DFT results

mTASK predicts that NiKO₆I (P312) (remark: doubtful) has a mean electron mass of 3.49 m_e. PBEsol gives Ag₅Pt₃ (Cmmm) a density of states within about 0.2 eV of the Fermi level of 0.471 states/eV per atom. HSE06 gives AlMoTi₂ (P4/mmm) a volume of 15.9 Å³/atom. HSE06 predicts that antiperovskite Co₃FeN (uniaxial strain ε = +1.2% along [110]) has a calculated band gap of 0.00 eV. r2SCAN predicts that FeSi₂ (Fm3̄m) has an energy of formation of -0.07 eV/atom. In experiments on FeSi2 (Cmce), the formation enthalpy is -18.6 kcal/mol (298 K). r2SCAN predicts that VCo5Ga6 (Immm) has a volume of 12.1 Å³/atom. r2SCAN predicts that U2O2Te (I4/mmm) (remark: doubtful) has a density of states within about 0.2 eV of the Fermi level of 0.437 states/eV per atom and a spin polarisation near the Fermi level of 100 %. PET-OMat-S (machine-learned potential) predicts that Ca3P2O8 (Cmce) has a volume of 13.1 Å³/atom. Experiment gives Ca3P2O8 (R-3m) a volume of 11.42 Å³/atom (diffraction). HSE06 predicts that Cd4Mg3S2Se5 (R3m) (+1.2% biaxial strain in the (11-20) plane) has a calculated band gap of 0.81 eV. B1WC gives AgRuF₆ (P3̄1c) a net moment of 0.38 μB/atom. LAK predicts that Ta₂TiSi₂ (P4/mbm) has a volume of 15.7 Å³/atom. r2SCAN gives SnGe₃O₈ (C2/m) (uniaxial strain ε = +2% along [100]) a calculated band gap of 2.00 eV. HSE06 predicts that Ga2In4AsSb5 (Pmm2) has a calculated smallest direct gap of 0.192 eV. r2SCAN predicts that Mo₂WTaSe₈ (P6̄m2) ((0001)-plane biaxial strain: -3%) has a density of states within about 0.4 eV of the Fermi level of 0.239 states/eV per atom. HSE06+D3(BJ) gives TaHfS₂Se₂ (C2/m) ((100)-plane biaxial strain: -0.75%) a calculated band gap of 0.00 eV. HSE06 predicts that CoSr₂O₂Cl₂ (I4/mmm) (remark: doubtful: it includes the strain energy of another functional's geometry) has an energy of formation of -2.41 eV/atom.